Lu3Mg2Ga2TaO12 (I41/a, no. 88); r2SCAN; magnetization M 0.00 μB/atom
β-GaS (P63/mmc); HSE06; computed minimum vertical gap between the valence and conduction bands 2.76 eV; vs experiment: smallest direct gap 3.1 eV (hexagonal layered)
Ag3BiF6 (P21/c, no. 14); r2SCAN+rVV10; B_0 51 GPa
(101) chalcopyrite AgGaTe2 surface; r2SCAN+rVV10; surface energy γ 0.44 J/m2
Zr6Co5Bi6 (Pmm2, no. 25); r2SCAN; E_form -0.38 eV atom⁻¹
FeMoO4Cl (P4/nmm, no. 129); r2SCAN+U+rVV10; V/N 16.1 Å³ per atom; vs experiment: volume 16.24 Å³/atom (diffraction)
Pt2OS (P-4m2, no. 115); HSEsol; computed electronic band gap 1.30 eV
Rb2MgP2S6 (Pnnm, no. 58); r2SCAN; electronic part of the relative permittivity at the r²SCAN level 3.80
InAl4Sb4As (R3m); G0W0 with spin-orbit coupling; computed electronic band gap 1.11 eV
Ti3O (Cmmm), (201) surface; r2SCAN; surface energy γ 2.16 J/m2
BeTiN2 (P63mc, no. 186); r2SCAN; density ρ 3.97 g cm⁻³; ΔE vs. competing phases 84 meV atom⁻¹; cohesive energy of the solid 5.93 eV atom⁻¹
(100) NaCl-type ScO surface; r2SCAN; E_vac − E_F 2.15 eV
GaAsSe3 (P3m1, no. 156); r2SCAN+rVV10; computed minimum vertical gap between the valence and conduction bands 0.69 eV
NaTaTe2 (P63/mmc, no. 194); HSE06; computed electronic band gap 0.73 eV
YCuOTe (P4/nmm), (001) surface; r2SCAN; surface energy γ 0.74 J/m2
GeNCl (R3m, no. 160); r2SCAN+rVV10; E_form -0.40 eV atom⁻¹